{"formula": "FePI", "sg": "Pmn2_1", "xc": "SevenNet-0 (machine-learned potential)", "Hill-averaged shear modulus GH [GPa]": 33.65, "isotropic Young's modulus in the Voigt–Reuss–Hill (VRH) scheme [GPa]": 89.46, "Poisson's ratio from the Hill-averaged bulk and shear moduli": 0.329, "longitudinal sound velocity vl (polycrystalline) [km/s]": 4.511, "S-wave velocity of the polycrystalline material [km/s]": 2.277, "Debye temperature from elastic constants [K]": 288.8}
{"formula": "ordered Ga4Sn0.5Ge0.5O8", "sg": "P-1", "xc": "MACE-MPA-0+D3(BJ) (machine-learned potential)", "lowest optical-branch frequency at the BZ center (negative for an imaginary mode) [1/cm]": 100.1}
{"formula": "germanium carbide (GeC)", "sg": "Pnnm", "xc": "DFT-PBEsol", "volume per atom [A^3/atom]": 12.2}
{"formula": "PdTi3Ge2Si2", "sg": "Pm", "xc": "MACE-MPA-0 (machine-learned potential)", "lowest optical-branch frequency at the BZ center (negative for an imaginary mode) [1/cm]": 69.57}
{"formula": "Zn2Al5", "sg": "C2/m", "case": "-1.5% biaxial strain in the (001) plane", "xc": "DFT-r2SCAN", "volume per atom [A^3/atom]": 15.4}
{"formula": "Ti2PbSrO6", "sg": "Fm-3m", "case": "-1.5% uniaxial strain along [111]", "xc": "DFT-PBE", "average electron effective mass [m0]": 0.63}
{"formula": "PbGe", "sg": "F-43m", "xc": "DFT-r2SCAN", "volume per atom [A^3/atom]": 31.7}
{"formula": "metatelluric acid (H2TeO4)", "sg": "P2_12_12_1", "case": "-2.25% biaxial strain in the (001) plane", "xc": "r2SCAN+D3(BJ)", "maximum first-shell bond length around hydrogen [Å]": 1.009, "perpendicular strain ε⊥ along the (001) normal [%]": 2.348}
{"formula": "HgSnS2", "case": "sheet", "xc": "DFT-PBE", "remark": "doubtful", "E_vac − E_CBM [eV]": 4.93}
{"formula": "Zn2MgO3", "sg": "P2_1/m", "xc": "DFT-PBE", "density ρ [g/cm^3]": 5.633, "average nearest-neighbor distance ⟨dNN⟩ [Å]": 2.134, "lattice parameter a [Å]": 5.265, "unit-cell edge length b [Å]": 3.049, "c lattice constant [Å]": 7.458, "angle β between the conventional lattice vectors a and c [deg]": 90.01}
{"formula": "BiGa2Cl", "sg": "P-6m2", "xc": "rev-vdW-DF2", "density ρ [g/cm^3]": 5.427, "average nearest-neighbor distance ⟨dNN⟩ [Å]": 2.657, "lattice parameter a [Å]": 3.719, "c lattice constant [Å]": 19.62, "mean bond length between the Bi site and its 3 nearest neighbours [Å]": 2.832}
{"formula": "AlGaBN3", "sg": "P3m1", "xc": "DFT-PBE", "volume per atom [A^3/atom]": 9.5}
{"formula": "InAu2", "sg": "P6_3/mmc", "xc": "DFT-PBE", "lattice parameter a [Å]": 4.851, "c lattice constant [Å]": 5.795, "density ρ [g/cm^3]": 14.31, "average nearest-neighbor distance ⟨dNN⟩ [Å]": 2.833}
{"formula": "MoSi3C4", "sg": "P3m1", "xc": "DFT-r2SCAN", "average DOS within approximately ±0.2 eV of the Fermi level [states/eV per atom]": 0.217}
{"formula": "NaLiFe2P2", "sg": "P4mm", "case": "+0.5% biaxial strain in the (001) plane", "xc": "DFT-PBEsol", "volume per atom [A^3/atom]": 14.8}
{"formula": "SrY2Ta2O9", "sg": "I4/mmm", "case": "at 4 GPa", "xc": "DFT-r2SCAN", "average electron effective mass [m0]": 0.44}
{"formula": "Mg2PbSnS4", "sg": "Cmmm", "xc": "DFT-PBEsol", "volume per atom [A^3/atom]": 21.6}
{"formula": "beta-silicon carbide", "lab value": "volume = 10.35 Å³/atom (diffraction)", "xc": "MACE-MPA-0 (machine-learned potential)", "volume per atom [A^3/atom]": 10.6}
{"formula": "Pt3Se4S2", "case": "sheet", "xc": "HSE06@PBE", "E_vac − E_CBM [eV]": 4.27}
{"formula": "Ti4CN3", "sg": "Pm-3m", "case": "at 10 GPa", "xc": "BLYP", "average DOS within approximately ±0.2 eV of the Fermi level [states/eV per atom]": 0.395}
{"formula": "InPN2", "sg": "P3m1", "case": "on the lattice of InBN2", "xc": "DFT-PBE", "average DOS within approximately ±0.2 eV of the Fermi level [states/eV per atom]": 0.420, "⟨vF⟩ [10⁵ m/s]": 3.284}
{"formula": "LiNbO3-type zinc metagermanate", "case": "-2% biaxial strain in the (0001) plane", "xc": "PBE+D3", "computed min. direct gap [eV]": 1.325}
{"formula": "ZrCdAu6Se6", "sg": "R3", "case": "+0.75% biaxial strain in the (0001) plane", "xc": "DFT-PBEsol", "strain energy [meV atom⁻¹]": 0.138, "mean in-plane stress σ∥ (positive = tensile) [GPa]": 0.199}
{"formula": "rhombohedral BaTiO3", "sg": "R3m", "case": "+1.5% shear strain between [0001] and [11-20]", "xc": "DFT-PBE", "average nearest-neighbor distance ⟨dNN⟩ [Å]": 2.055, "smallest first-neighbour distance of titanium [Å]": 1.861, "maximum first-shell bond length around titanium [Å]": 1.887}
{"formula": "zinc-blende aluminium phosphide", "sg": "F-43m", "lab value": "band gap = 2.45 eV (zincblende, 298 K, indirect)", "xc": "PBE+D3(BJ)", "computed band-gap energy [eV]": 1.61}
{"formula": "WP2", "sg": "C2/m", "case": "+1% biaxial strain in the (010) plane", "xc": "SevenNet-0 (machine-learned potential)", "strain energy [meV atom⁻¹]": 2.157, "mean in-plane stress σ∥ (positive = tensile) [GPa]": 2.242}
{"formula": "ordered Cd0.5Hg0.5S0.5Te0.5", "sg": "P3m1", "case": "+1% biaxial strain in the (0001) plane", "xc": "Stillinger-Weber (force field)", "strain energy [meV atom⁻¹]": 1.659, "mean in-plane stress σ∥ (positive = tensile) [GPa]": 0.915}
{"formula": "tin(IV) nitride (Sn3N4)", "sg": "I-43d", "case": "at 20 GPa", "lab value": "Sn3N4 (γ, spinel, Fd-3m) at ambient pressure: band gap = 1.6 eV (direct, approximate)", "xc": "r2SCANh", "computed min. direct gap [eV]": 2.748}
{"formula": "Cu2AgNi", "sg": "R3m", "case": "+1% uniaxial strain along [0001]", "xc": "MACE-MPA-0 (machine-learned potential)", "volume per atom [A^3/atom]": 13.4}
{"formula": "rosiaite-type calcium metaantimonate", "xc": "DFT-PBEsol", "lowest optical-branch frequency at the BZ center (negative for an imaginary mode) [1/cm]": 136.6, "ε∞ (isotropic average)": 3.609, "directionally averaged long-wavelength refractive index": 1.900, "birefringence (ne − no)": -0.189}
{"formula": "Ni6Pt", "sg": "C2/m", "case": "spins alternating (010) planes", "xc": "DFT (LDA)", "volume per atom [A^3/atom]": 10.8}
{"formula": "Mg2CuV2O8", "sg": "P21/c", "xc": "PBE+U", "formation enthalpy [eV/atom]": -2.40}